DFT results

Crystal & experimental value & Functional & Cell volume per atom [Å³ per atom] \\
\hline
rock-salt hafnium monoboride & - & r2SCAN meta-GGA & 14 \\
fcc copper & volume = 11.83 Å³/atom (diffraction) & GFN1-xTB (tight binding) & 14 \\